At the PBEsol level, Ti3Ir (Fm-3m) (remark: not the ground state) shows a volume of 15.0 Å³ per atom. Experiment gives Ti3Ir (Pm-3n) a volume of 15.64 Å³/atom (diffraction). At the r²SCAN+D3(BJ) level, C10H8As3O6V (C2) shows a volume of 12.9 Å³ per atom. According to PET-OMat-S (machine-learned potential), TlMgSbBr6 (P-31c) has a volume of 36.7 Å³ per atom. At the SCAN+rVV10 level, P (P42/mnm) shows a volume of 18.6 Å³ per atom. Measurements on P (Cmce) find a volume of 19.03 Å³/atom (293 K, diffraction). At the LDA level, ReB2 (P63/mmc) shows a volume of 8.6 Å³ per atom. According to r2SCAN, Zr2CrWN4 (C2/m) has a volume of 10.8 Å³ per atom. According to MACE-MPA-0 (machine-learned potential), NiSiS (Pca21) has a volume of 14.6 Å³ per atom. According to r2SCAN, BaV2SnO6 (P4/mmm) has a volume of 11.8 Å³ per atom. According to BEEF-vdW, Ta4Pd (I4/m) (at 7.5 GPa) has a volume of 17.2 Å³ per atom. According to rMS-RPBEl, Lu3ScSb4 (Pm-3m) (-3% uniaxial strain along [111]) has a volume of 27.0 Å³ per atom. According to SevenNet-l3i5 (machine-learned potential), Fe3Co3Pt2 (Fmmm) has a volume of 12.4 Å³ per atom. According to SevenNet-0+D3(BJ) (machine-learned potential), Sn2SeSO10 (C2) (at 4.5 GPa) has a volume of 12.9 Å³ per atom. According to PBEsol, ordered W0.75Mo0.25O3 (Pmmm) (-1.6% biaxial strain in the (010) plane) has a volume of 13.5 Å³ per atom. At the PET-OMat-S (machine-learned potential) level, MnNi5Ga6 (Immm) (remark: not the ground state) shows a volume of 12.4 Å³ per atom. At the r²SCAN+D3(BJ) level, C6H4ClNO2 (P-1) (at 1.5 GPa) shows a volume of 9.9 Å³ per atom. Experimentally, C6H4ClNO2 (P-1) at ambient pressure has a volume of 11.01 Å³/atom (90 K, diffraction). According to PBEsol, La2Cu2O5 (Pbam) (-2.4% biaxial strain in the (001) plane) has a volume of 11.6 Å³ per atom. Measurements on unstrained La2Cu2O5 (Pbam) find a volume of 12.44 Å³/atom (10 K, diffraction). At the HISS level, Pt2Pd3Ni3 (Pmmm) (remark: doubtful: the cell isn't fully relaxed) shows a volume of 14.0 Å³ per atom. According to r²SCAN+rVV10+SOC, RuCoAg2Al6 (P3m1) (-3.6% biaxial strain in the (10-10) plane) has a volume of 15.0 Å³ per atom. At the HSE06+D3 level, 3R-Lu2CCl2 shows a volume of 20.7 Å³ per atom. At the PBEsol level, Sc2ZnSnN4 (Pm) shows a volume of 13.8 Å³ per atom. At the GAM level, Y2FeC (Immm) (spins alternating (001) planes) shows a volume of 21.1 Å³ per atom. At the PBEsol level, BaCeCo2O6 (P4/mmm) shows a volume of 10.9 Å³ per atom. At the PBEsol level, Sr2Pt3ZnSb4 (P-4m2) shows a volume of 23.1 Å³ per atom. According to r2SCAN, SrCd4Ge3 (P4/mmm) has a volume of 23.7 Å³ per atom.